Calculated properties

ordered Cd₀.₇₅Zn₀.₂₅Te (P4̄m2, No. 115), silver at the cadmium position (site 1 of 2), 1 in 12 / r²SCAN / a-axis lattice constant: 4.507 angstrom / cell length c: 13.08 angstrom / average distance from the dopant site to its 4 nearest neighbors: 2.769 angstrom / ΔV_atom/V_atom: -0.832 %
TaSrNO₂ (P4mm, No. 99), phosphorus at the nitrogen position, 1 in 6 / r²SCAN / a-axis lattice constant: 3.945 angstrom / cell length c: 4.597 angstrom / average distance from the dopant site to its nearest neighbor: 2.301 angstrom / ΔV_atom/V_atom: 6.126 %
Mn₂Ti₇ (C2/m, No. 12) / r²SCAN / a-axis lattice constant: 10.06 angstrom / unit-cell edge length b: 3.038 angstrom / cell length c: 9.589 angstrom / density: 5.331 g/cm3 / mean NN distance: 2.523 angstrom / cell angle beta (conventional cell): 109.0 °
Ga5AlP5Sb (Pmm2), Sn substituting for P (site 2 of 5), 1 in 20 / r²SCAN / a-axis lattice constant: 3.946 angstrom / unit-cell edge length b: 3.939 angstrom / cell length c: 16.93 angstrom / average distance from the dopant site to its 4 nearest neighbors: 2.559 angstrom / ΔV_atom/V_atom: 1.483 %
Zn₇S₄Se₃ (R3m, No. 160), phosphorus at the sulfur position (site 1 of 4), 25% P / r²SCAN / a-axis lattice constant: 3.867 angstrom / cell length c: 67.88 angstrom / average distance from the dopant site to its 4 nearest neighbors: 2.376 angstrom / ΔV_atom/V_atom: 0.155 %
In₂Zn₃Se₆ (R3, No. 146), bromine at the selenium position (site 1 of 4), 1 in 18 / r²SCAN / a-axis lattice constant: 7.045 angstrom / cell length c: 20.18 angstrom / average distance from the dopant site to its 4 nearest neighbors: 2.937 angstrom / ΔV_atom/V_atom: 2.066 %
TiCrAgS₄ (I2₁2₁2₁, No. 24), antimony at the titanium position, 1 in 4 / r²SCAN / a-axis lattice constant: 7.375 angstrom / unit-cell edge length b: 7.288 angstrom / cell length c: 10.22 angstrom / average distance from the dopant site to its 6 nearest neighbors: 2.609 angstrom / ΔV_atom/V_atom: 1.875 %
GaY₂Te (R3̄m, No. 166), lutetium at the yttrium position, 1 in 14 / r²SCAN / a-axis lattice constant: 4.109 angstrom / cell length c: 22.57 angstrom / average distance from the dopant site to its 6 nearest neighbors: 2.983 angstrom / ΔV_atom/V_atom: -0.470 %
Hg3ZnTe4 (I-42m), Cd substituting for Hg (site 1 of 2), 1 in 12 / r²SCAN / a-axis lattice constant: 6.492 angstrom / cell length c: 12.76 angstrom / average distance from the dopant site to its 4 nearest neighbors: 2.846 angstrom / ΔV_atom/V_atom: -0.226 %
Bi₂In₆Au (P2/m, No. 10) / r²SCAN / a-axis lattice constant: 7.584 angstrom / unit-cell edge length b: 4.661 angstrom / cell length c: 8.239 angstrom / density: 8.219 g/cm3 / mean NN distance: 2.906 angstrom / cell angle beta (conventional cell): 115.2 °
Fe3O4 (I41/amd), As substituting for O, 1 in 16 / r²SCAN / a-axis lattice constant: 6.030 angstrom / cell length c: 8.524 angstrom / average distance from the dopant site to its 4 nearest neighbors: 2.335 angstrom / ΔV_atom/V_atom: 2.678 %
GaCu₂Zr (P6₃/mmc, No. 194) / r²SCAN / a-axis lattice constant: 4.165 angstrom / cell length c: 8.051 angstrom
Cd3STe2 (P3m1), P substituting for S, 1 in 4 / r²SCAN / a-axis lattice constant: 4.434 angstrom / cell length c: 11.14 angstrom / average distance from the dopant site to its 4 nearest neighbors: 2.526 angstrom / ΔV_atom/V_atom: -0.477 %
NiCoSi₄ (Pmmn, No. 59), aluminum at the cobalt position, 1 in 4 / r²SCAN / a-axis lattice constant: 3.829 angstrom / unit-cell edge length b: 5.436 angstrom / cell length c: 7.644 angstrom / average distance from the dopant site to its 8 nearest neighbors: 2.484 angstrom / ΔV_atom/V_atom: 4.988 %
MoWTaSi₆ (I4mm, No. 107) / r²SCAN / a-axis lattice constant: 3.224 angstrom / cell length c: 23.80 angstrom
La5Bi4Sb (Immm) / r²SCAN / a-axis lattice constant: 4.695 angstrom / unit-cell edge length b: 6.637 angstrom / cell length c: 23.46 angstrom / density: 7.504 g/cm3 / mean NN distance: 3.310 angstrom / average distance from La to its 6 nearest neighbors: 3.319 angstrom
ZnSr₂O₂I₂ (C2/m, No. 12), selenium at the iodine position, 1 in 12 / HSE06 / a-axis lattice constant: 11.65 angstrom / unit-cell edge length b: 4.182 angstrom / cell length c: 8.574 angstrom / ΔV_atom/V_atom: -0.146 %
PdK₂O₂ (Cmc2₁, No. 36) / r²SCAN / a-axis lattice constant: 3.134 angstrom / unit-cell edge length b: 11.04 angstrom / cell length c: 9.541 angstrom
InIrHf (P6̄2m, No. 189) / r²SCAN / a-axis lattice constant: 7.690 angstrom / cell length c: 3.246 angstrom
ordered Ge₁.₅Si₁.₅C (Pmm2, No. 25) / r²SCAN / a-axis lattice constant: 3.522 angstrom / unit-cell edge length b: 3.562 angstrom / cell length c: 10.10 angstrom
ZnSiP₂ (C2, No. 5) / HSE06 / a-axis lattice constant: 5.264 angstrom / unit-cell edge length b: 5.264 angstrom / cell length c: 5.495 angstrom / density: 3.389 g/cm3 / mean NN distance: 2.297 angstrom / average distance from Si to its 4 nearest neighbors: 2.280 angstrom; vs observed: ZnSiP2 (I-42d): density 3.39 g/cm³ (X-ray)
VHfS₂Se₂, indium at the vanadium position in a sheet, 1 in 6 / r²SCAN / a-axis lattice constant: 3.573 angstrom / unit-cell edge length b: 6.207 angstrom / height difference Δz between the highest and lowest atoms: 3.155 angstrom / average distance from the dopant site to its 6 nearest neighbors: 2.709 angstrom / change in the in-plane area per atom: 2.105 %
PtSeTe (C2/m, No. 12) / PBEsol / a-axis lattice constant: 12.18 angstrom / unit-cell edge length b: 3.897 angstrom / cell length c: 6.741 angstrom
ZnTl₂MgF₆ (Fm3̄m, No. 225), gold at the zinc position, 1 in 4 / r²SCAN / a-axis lattice constant: 8.286 angstrom / average distance from the dopant site to its 6 nearest neighbors: 2.230 angstrom / ΔV_atom/V_atom: 3.177 %
InGa3N4 (R3m), Zn substituting for In, 1 in 4 / r²SCAN / a-axis lattice constant: 3.240 angstrom / cell length c: 32.19 angstrom / average distance from the dopant site to its 4 nearest neighbors: 2.003 angstrom / ΔV_atom/V_atom: -2.012 %
Hf3S2Te4 (P3m1) / r2SCAN+D3(BJ) / a-axis lattice constant: 3.853 angstrom / cell length c: 19.53 angstrom
Hg3ZnS4 (P-43m), Cd substituting for Zn, 1 in 4 / r²SCAN / a-axis lattice constant: 5.819 angstrom / average distance from the dopant site to its 4 nearest neighbors: 2.540 angstrom / ΔV_atom/V_atom: 1.629 %
In₂Li₃ (R3̄m, No. 166) / PBEsol / a-axis lattice constant: 4.693 angstrom / cell length c: 14.46 angstrom / density: 4.526 g/cm3 / mean NN distance: 2.816 angstrom / closest atom–atom distance: 2.768 angstrom; vs observed: a = 4.74, c = 14.7 Å (single crystal, single-crystal X-ray diffraction)
Al₂Fe₆B (P6̄2m, No. 189) / PBEsol / a-axis lattice constant: 6.360 angstrom / cell length c: 2.806 angstrom
Sn8Si7C (P1), Co substituting for Si (site 7 of 7), 1 in 14 / r²SCAN / a-axis lattice constant: 4.025 angstrom / unit-cell edge length b: 9.266 angstrom / cell length c: 10.93 angstrom / average distance from the dopant site to its 4 nearest neighbors: 2.464 angstrom / ΔV_atom/V_atom: -4.046 %
1T-VSe2 (P-3m1), Ta substituting for V, 1 in 9 / rVV10 / a-axis lattice constant: 3.447 angstrom / cell length c: 6.179 angstrom / average distance from the dopant site to its 6 nearest neighbors: 2.591 angstrom / ΔV_atom/V_atom: 1.717 %
hexagonal LuH₃ / PBEsol / a-axis lattice constant: 6.042 angstrom / cell length c: 6.301 angstrom; vs observed: a = 6.173, c = 6.424 Å (trigonal, 300 K, powder XRD)